Calculated properties

formula, symmetry, system, method, result, experiment
bcc indium metal, -, -, optB88-vdW, average volume per atom 28 Å3/atom, In (I4/mmm): volume = 26.14 Å³/atom (diffraction)
silver indium iodide (AgInI₄), #10, "two-dimensional structure, number of layers: 2", MACE-MPA-0+D3(BJ) (machine-learned potential), cleavage energy Ecl 0.3 J/m2, -
Ge₃Si₃N₈, #174, "Sb atom occupying a Ge lattice site, with 16.7% antimony", DFT-PBE, "a-axis lattice constant 7.998 Å; lattice constant c 3.050 Å; ⟨dNN⟩ (dopant site, 4-fold coordination) 2.064 Å; relative change in volume per atom 3.318 %", -
Rb₂Li₂SeS, #11, "neutral vacancy on the Se sublattice, 24-atom cell, chemical potentials of the pure elements", DFT-PBEsol, ΔEf 4.4 eV, -